Simulation summary

According to r2SCAN, Zr2InTl3O10 [P21/m] has a calculated band gap of 1.09 eV.
According to r2SCAN+rVV10, SnTh4Y2Se12 [P-1] has a shear modulus of 35 GPa and a Young's modulus of 90 GPa.
According to r2SCAN, Hf8O15F2 [P-1] has an energy of formation of -3.81 eV per atom.
According to r2SCAN, Cu2Li2SiTe3Se [Pmn21] has a density of 5.01 g/cm³, an energy above competing phases of 67 meV/atom and a cohesive energy of 3.28 eV/atom.
According to a learned potential, harmonic, on a structure that the potential relaxed and DFT didn't, LuBaO2H [P4/mmm] has a lowest optical phonon at Γ (negative if imaginary) by a learned potential of -22 cm⁻¹, a highest phonon at Γ without the LO shift by a learned potential of 1697 cm⁻¹, a lowest phonon among the waves that double the cell (negative if imaginary) by a learned potential of -172 cm⁻¹, a most imaginary phonon (negative, or 0 if there is none) by a learned potential of -172 cm⁻¹ and a top of the phonon spectrum by a learned potential of 1899 cm⁻¹.
According to r2SCAN+rVV10, ZrScTe4 [P2/m] has a net moment of 0.00 μB per atom.
At the r2SCAN level, Fe4GeAs3Te4 [P1] shows a volume of 18.1 Å³ per atom.
At the r2SCAN+rVV10 level, NaBiO3 (sodium bismuthate) [P-31c] shows an energy of formation of -1.30 eV per atom.
According to r2SCAN, K2TiO3 [Cmce] has a volume of 17.9 Å³ per atom.
According to r2SCAN, La2HfO5 [Pnma] has a net moment of 0.00 μB per atom.
According to r2SCAN, MnO (manganese(II) oxide) [P42/mnm] has a density of 4.36 g/cm³, an energy above competing phases of 34 meV/atom and a cohesive energy of 4.90 eV/atom. Experimentally, MnO (Fm-3m) has a density of 5440 kg/m³ (293 K) and a cohesive energy of 219 kcal/mol, or 4.75 eV per atom (six-coordinate structure).
According to r2SCAN, K2PdSnSe4 [I4/mcm] has a density of 4.60 g/cm³, an energy above competing phases of -4 meV/atom and a cohesive energy of 3.29 eV/atom.
At the r2SCAN+rVV10 level, Re2Se3S [P-1] shows a shear modulus of 30 GPa and a Young's modulus of 76 GPa.
At the r2SCAN level, the (105) facet of Ni2SmAs2 [I4/mmm] (spin polarization neglected) shows a surface energy of 0.87 J/m².
At the r2SCAN level, HfZn [Pm-3m] shows a shear modulus of 55 GPa and a Young's modulus of 143 GPa.
According to r2SCAN, Li2MgZnAs2 [I-42d] has a shear modulus of 43 GPa and a Young's modulus of 102 GPa.
At the r2SCAN+rVV10 level, Na2MoO2F4·H2O [P212121] shows a net moment of 0.00 μB per atom.
At the r2SCAN level, a copper interstitial in Ti3Mg2Se8 [P213] (remark: may include the filling of a band) shows a binding energy of one added Cu atom of 0.00 eV.
At the r2SCAN level, the (111) facet of NiCo3 [Pm-3m] (remark: on (111), next to Co) shows an energy of H2S's fragments side by side in r2SCAN of -1.77 eV.
At the r2SCAN level, Sc4RuPd3 [P4/mmm] shows a calculated band gap of 0.00 eV.
At the r2SCAN+rVV10 level, V4Sn3O16 [C2/m] shows an electron self-trapping energy of 0.42 eV, a depth of the self-trapped electron's level of 1.16 eV and a depth of the level of an electron self-trapped on V of 1.16 eV.
At the r2SCAN level, As2O5 (arsenic pentoxide) [P21/c] shows a volume of 11.4 Å³ per atom. Experimentally, As2O5 (P212121) has a volume of 12.07 Å³/atom (diffraction).
According to HSE06, Al2GeTe [I-42d] has a calculated band gap of 1.64 eV.
At the r2SCANh level, AgSc31Se32S16 [C2/m] shows a calculated band gap with spin-orbit coupling of 0.86 eV, a density of 4.05 g/cm³ and an energy above competing phases of 20 meV/atom.